Simulation summary

When orthorhombic palladium disulfide (PdS<sub>2</sub>) (Pnnm) ((100) plane strained biaxially by +3.6%, remaining dimensions unchanged) is calculated with DFT-HSE06, the theoretical bandgap energy is 0.00 eV. When unstrained PdS2 (Pbca) is measured, the band gap is 0.7 eV. When GaInAl2N4 (No. 12) (cell parameters taken from ScInAl2N4) is calculated with DFT-HSE06, the theoretical bandgap energy is 2.96 eV.